Computed values

* La2Ni3P4 in P-4m2, Co substituting for Ni (site 3 of 3), 1 in 12: r2SCAN substitution energy E_sub 0.6 eV
* CsClF2 in Pnnm, neutral F vacancy, 32-atom cell: HISS calculated gap between the highest occupied and lowest unoccupied levels 4.279 eV, net μ_spin per cell 1 μ_B, max. atomic spin moment ms 0.499 μ_B
* tetragonal Hf8Sn(100) slab in I4/mmm, 4.7 Å film: HSE06 (remark: doubtful: it includes the strain energy of another functional's geometry) surface energy σ 2.1 J/m2
* CaPtZn3, (110) film, about 10 Å thick ({112} on the underlying tetragonal axes): EV93 density of states within about 0.2 eV of the Fermi energy 0.391 states/eV per atom
* monoclinic WReS2Se2 in Cm, ultrathin sheet, 2 layers: LDA (remark: doubtful) workfunction 4.3 eV
* ZrSnS4 in C2/m, sheet, 2 layers: HSE06+D3(BJ) calculated Eg^dir 2.296 eV, harmonic average of the effective mass of holes over crystal directions 0.362 m₀
* trigonal K2AgCoH6 in P-3m1: PET-OMat-S (machine-learned potential) lowest ω_opt(Γ) (< 0 if imaginary) 60.45 cm⁻¹
* Ta5Nb2Ni6, film, in (10-11) orientation,, about 8 Å thick (on the ordered crystal's own axes), with Mo for the outermost Nb: HSE06 workfunction 4.5 eV
* tetragonal Ca4Zn3In(100) slab in I4/mmm, 5.2 Å film: r2SCAN workfunction 3.0 eV
* orthorhombic ordered Sc3Hf0.5Zr0.5 in Pmm2: r2SCAN bulk modulus B0 66 GPa
* Ga7Te10 in R32: LDA (remark: doubtful: it includes the strain energy of another functional's geometry) formation energy from the elements -0.3 eV per atom; vs lab value: formation enthalpy = -958 kJ/mol (relying on a tabulated enthalpy of Ga₂Te₃, at 298 K, by the electromotive force method)
* orthorhombic In3La2YGa3 in Amm2: PBEsol density of states within about 0.4 eV of the Fermi energy 0.579 states/eV per atom, ΔE_mix vs. P-62m InYGa and P-62m InLaGa 2.883 meV/atom